Simulation summary

trigonal ScInAlN₃ [P3m1]
functional: r2SCAN+rVV10
volume: 10.7 Å³ per atom

trigonal B₈P₇N [P3m1]
functional: PET-OMAD-S (machine-learned potential)
volume: 10.8 Å³ per atom

cubic TiRu₂Al [Fm3̄m], using the TiNi₂Al cell parameters
functional: DFT-PBEsol
mean distance to the nearest neighbour: 2.524 Å
mean distance from the Ru site to its 8 nearest neighbours: 2.524 Å

zinc blende AlAs [F4̄3m], (110) biaxial strain, ε = -0.75%
functional: HSE03
theoretical band gap: 1.86 eV
experimental value: unstrained AlAs (F-43m): band gap 2.16 eV

tetragonal ScGaAl₂N₄ [P4mm]
functional: DFT-PBEsol
remark: doubtful
mean electronic relative permittivity: 9.092
long-wavelength refractive index (mean over directions): 3.015

tetragonal OsO₂ [P4₂/mnm], at a pressure of 2.5 GPa
functional: DFT-PBE
lowest optical phonon at the zone centre (negative if imaginary): 152.2 cm⁻¹

cubic ZnHg₃S₄ [P4̄3m]
functional: DFT-PBEsol
volume: 23.7 Å³ per atom

LiZnN [F-43m]
functional: PET-OMAD-S (machine-learned potential)
energy of formation: -0.36 eV per atom
experimental value: formation enthalpy -137 kJ/mol, or -0.475 eV/atom (powder, high-temperature oxide melt drop solution calorimetry)

ZnCSe3 [R-3c]
functional: DFT-PBEsol
lowest optical phonon at the zone centre (negative if imaginary): -53.11 cm⁻¹

fluorite CeO₂, ε_biax = +1.5% in the (001) plane, all other strains zero
functional: HSEsol
theoretical band gap: 3.34 eV
experimental value: unstrained CeO2 (Fm-3m): band gap 3.19 eV

tetragonal BeZnS₂ [P4̄m2]
functional: PBEsol on HSE06 bands + SOC
remark: doubtful
electron mobility at 300 K (mean over directions): 150.9 cm²/(V s)
electron mobility at 300 K (in the basal plane): 120.5 cm²/(V s)
electron mobility at 300 K (along c): 211.8 cm²/(V s)
electron mobility at 300 K (along the stress): 211.7 cm²/(V s)
electron mobility at 300 K (across the stress, on average): 120.5 cm²/(V s)
hole mobility at 300 K (mean over directions): 87.47 cm²/(V s)

monoclinic AlBN₂ [Pm], +3.6% shear, axes [010] and [100]
functional: DFT (LDA)
energy relative to the unstrained cell: 1.230 meV/atom
shear stress: 1.191 GPa

trigonal Pd₂CuSb [P3m1]
functional: DFT-PBEsol
volume: 16.4 Å³ per atom

cubic TaNb [Pm3̄m]
functional: DFT-PBEsol
volume: 17.6 Å³ per atom

CaCrO4 [I41/amd]
functional: DFT-PBEsol
volume: 13.5 Å³ per atom
experimental value: volume 13.89 Å³/atom (diffraction)

tetragonal CaPd₂P₂ [I4/mmm]
functional: MS2
density of states within about 0.2 eV of the Fermi level: 0.358 states/eV per atom

D022 TaAl₃
functional: DFT-PBEsol
density of states within about 0.2 eV of the Fermi level: 0.155 states/eV per atom
mean Fermi velocity: 3.452 10⁵ m/s
Drude plasma energy (mean over directions): 1.980 eV
Drude plasma energy (in the basal plane): 1.932 eV
Drude plasma energy (along c): 2.071 eV
resistivity times mean free path, ρλ (mean over directions): 50.15 10⁻¹⁶ Ω m²

cubic KTaO₃ [Pm3̄m], at a pressure of 20 GPa
functional: DFT-PBEsol
remark: doubtful
hole mass (harmonic mean over directions): 1.355 m_e

KF [Fm-3m], at 5 GPa
functional: rSCAN
volume: 16.8 Å³ per atom
experimental value: KF (Fm-3m) at ambient pressure: volume 19.11 Å³/atom (diffraction)

rock salt TiC [Fm3̄m]
functional: DFT-PBE
density of states within about 0.4 eV of the Fermi level: 0.164 states/eV per atom
Drude plasma energy (mean over directions): 3.585 eV
resistivity times mean free path, ρλ (mean over directions): 23.48 10⁻¹⁶ Ω m²

B2 YZn [Pm3̄m]
functional: PET-OMAD-S (machine-learned potential)
longitudinal speed of sound in a polycrystal: 4.122 km/s
transverse speed of sound in a polycrystal: 2.272 km/s
elastic Debye temperature: 269.8 K
experimental value: Debye temperature 306.8 K (single crystal, from elastic constants, single-crystal elastic constants)

cubic NaIn [Fd3̄m], (001) biaxial strain, ε = -1.2%
functional: DFT-r2SCAN
resistivity at 300 K: 27.3 μΩ cm

Y4CdHg3 [Im-3m]
functional: DFT-PBEsol
density: 8.981 g/cm³
mean distance to the nearest neighbour: 3.179 Å
lattice constant a: 7.341 Å
mean distance from Cd to its 8 nearest neighbours: 3.179 Å
mean distance from Hg to its 8 nearest neighbours: 3.179 Å

tetragonal GeSiO₄ [I4̄]
functional: PBE0@PBE
theoretical smallest direct gap: 7.636 eV

rock-salt TiN [Fm-3m], at 1.5 GPa
functional: RPBE
density of states within about 0.2 eV of the Fermi level: 0.441 states/eV per atom
mean Fermi velocity: 6.794 10⁵ m/s
Drude plasma energy (mean over directions): 7.530 eV
resistivity times mean free path, ρλ (mean over directions): 6.120 10⁻¹⁶ Ω m²
experimental value: TiN (Fm-3m) at ambient pressure: plasma energy 7 eV

trigonal InAlP₂ [P3m1], (0001) biaxial strain, ε = +1.6%
functional: MACE-MPA-0 (machine-learned potential)
volume: 24.1 Å³ per atom

CaMg2As2 [P-3m1]
functional: PBEsol+D3(BJ)
theoretical smallest direct gap: 1.727 eV

B1 BaS
functional: DFT (LDA)
Poisson's ratio (Hill average): 0.271
longitudinal speed of sound in a polycrystal: 4.401 km/s
transverse speed of sound in a polycrystal: 2.466 km/s
elastic Debye temperature: 260.1 K

Al3InSb4 [P-43m]
functional: DFT-PBEsol
bulk modulus: 51 GPa

Mo2CSi [P-6m2]
functional: DFT-r2SCAN
elastic constant C13: 185.8 GPa
elastic constant C33: 536.8 GPa
elastic constant C44: 206.6 GPa
Drude plasma energy (mean over directions): 3.965 eV
Drude plasma energy (in the basal plane): 3.475 eV
Drude plasma energy (along c): 4.798 eV

Cu2TlS2 [I4/mmm]
functional: PET-OMAD-S (machine-learned potential)
bulk modulus: 48 GPa

tetragonal ZnCdSe₂ [P4̄m2]
functional: HSE06@PBE
theoretical band gap: 1.71 eV
experimental value: ZnCdSe2 (alloy, F-43m): band gap 2.1 eV (experimental value quoted from Adachi's 2009 compilation)